anatase-type SnO$_2$, (110) face, 4.3 Å film / PBEsol / mean distance to the nearest neighbour: 1.981 Å / distance between the film's outermost nuclei: 3.110 Å / shortest distance between two atoms: 1.960 Å
In3Ga2PAs4 (space group Imm2) / PBE (remark: doubtful) / elastic Debye temperature: 272.1 K
H2Zn4AsPO10 (space group P1) / RPBE (remark: doubtful: it includes the strain energy of another functional's geometry) / energy of mixing from HZn2PO5 and HZn2AsO5 in the P-1 structure: 2.451 meV/atom
tetradymite-type Sb$_2$SeTe$_2$ (space group R$\bar{3}$m), nanosheet, 1 layer / PBE+D3(BJ) / mean distance to the nearest neighbour: 2.980 Å / height between the outermost atoms: 7.078 Å / lattice constant a: 4.163 Å
Pd$_2$AuSn$_2$ (space group P3m1), (11$\bar{2}$0) face, 8.9 Å film / PET-MAD-S 1.6 (machine-learned potential) / surface energy: 0.91 J/m²
Bi2Sb2Se3STe2 (space group Pm), sheet, 1 layer / PBE+D3(BJ) / cleavage energy: 0.40 J/m²
Ca$_2$Ge$_2$Se$_3$Te$_3$ (space group Cm), (010) face, 9.6 Å film / PW91 (remark: doubtful: it includes the strain energy of another functional's geometry) / surface energy: 0.13 J/m²
NbAs2 (space group C2/m), (010) surface, 3.4 Å film / PBE / surface energy: 1.15 J/m²
scheelite-type RbTcO4 (space group I41/a), (001) surface, 13.1 Å film / MS2 / ionization potential: 7.65 eV
Sr (space group Im$\bar{3}$m), (311) face, 5.1 Å film / PBEsol / surface energy: 0.43 J/m²
WNi (space group P4/mmm), (110) face, 11.3 Å film / PET-OMat-S (machine-learned potential) / surface energy: 2.71 J/m²
NiCu4 (space group C2/m), (001) surface, 10.9 Å film / PBE / surface energy: 1.55 J/m²
CoFe, (010) surface slab, about 10 Å thick ({110} on the underlying cubic axes) / PBE / net magnetic moment: 2.24 μB per atom
YAl$_2$In$_2$N$_5$ (space group R3m), Al$_{\mathrm{In}}$ (q = 0) (site 2 of 2), 40-atom cell / LDA / calculated widest gap near the Fermi level: 1.141 eV / calculated gap between filled and empty levels: 1.141 eV
InBi (space group P4/nmm) / PBEsol / density of states within about 0.4 eV of the Fermi level: 0.341 states/eV per atom
CdCr$_2$Se$_4$ spinel / r²SCAN0 / calculated band gap: 2.12 eV [measured: band gap = 1.16 eV (20 K)]
GaAl$_4$P$_5$ (space group Cm), Va$_{\mathrm{P}}$ (q = 0) (site 2 of 5), 30-atom cell, from the pure elements / PBE+D3(BJ) (remark: doubtful: it includes the strain energy of another functional's geometry) / formation energy: 3.76 eV
FeOCl-type TiNBr, S$_{\mathrm{Br}}$, 25% S / PBE+D3(BJ) / lattice constant a: 3.270 Å / lattice constant b: 3.945 Å / lattice constant c: 8.213 Å / mean distance from the doped site to its 2 nearest neighbours: 2.443 Å / change in volume per atom: -2.415 %
NiRuSi$_4$ (space group P4/mmm) / BLYP / density of states within about 0.4 eV of the Fermi level: 0.349 states/eV per atom
MgZnO$_2$ (space group P3m1), (11$\bar{2}$0) face, 6.6 Å film / PBE / electron affinity: 3.62 eV
berndtite (SnS$_2$) (space group P$\bar{3}$m1), nanosheet, 2 layers / revPBE+D3(BJ) / ionization potential: 6.76 eV [measured: SnS2 (P-3m1): ionisation energy = 6.44 eV (single crystal, 300 K, slight surface contamination, possible band bending, XPS)]
Fe$_3$CoB$_4$ (space group Pm), P$_{\mathrm{B}}$ (site 3 of 4), 25% P / PBEsol / density of states within about 0.4 eV of the Fermi level: 0.728 states/eV per atom / spin polarisation near the Fermi level: -32.42 % / net spin moment of the cell: 1.186 μB / largest spin moment on one atom: 0.718 μB
W$_2$MoSi$_6$ (space group I4/mmm), (110) face, 4.5 Å film / r2SCAN / work function: 4.42 eV
C (space group Fd$\bar{3}$m), (111) face, 16.5 Å film, hydrogen-capped / r2SCAN / distance between the film's outermost nuclei other than H: 14.86 Å / shortest distance between two atoms other than H: 1.533 Å
In2GaAl2P2As3 (space group Pm) / PET-OMAD-S (machine-learned potential) / volume: 23.8 Å³ per atom
GeBiSbTe4 (space group R3m), sheet, 2 layers / HSEsol / calculated band gap: 0.75 eV [measured: bulk GeBiSbTe4 (trigonal, R-3m): band gap = 0.2 eV]
Al$_2$AsP (space group P$\bar{4}$m2) / PBE0@PBE / calculated band gap: 2.54 eV
B$_5$N$_2$P$_3$ (space group Imm2), (010) face, 14.8 Å film / PBE / mean distance to the nearest neighbour: 1.703 Å / distance between the film's outermost nuclei: 13.65 Å / shortest distance between two atoms: 1.512 Å
In$_2$SeS (space group Pm), nanosheet, 2 layers / r²SCAN+D3(BJ) / electron affinity: 4.43 eV
zinc-blende GaP, (110) face, 15.4 Å film / r2SCAN / calculated smallest direct gap: 2.028 eV [measured: bulk GaP (F-43m): smallest direct gap = 2.88 eV (0 K)]
Hf$_2$CN (space group C2), Se$_{\mathrm{C}}$ (site 3 of 3), 1 in 9 / revTPSS / density of states within about 0.4 eV of the Fermi level: 0.228 states/eV per atom
Ga3Te2Se, Sb substituting for Te (site 4 of 4) in a sheet, 25% Sb / LDA / calculated widest gap near the Fermi level: 0.829 eV / calculated gap between filled and empty levels: 0.000 eV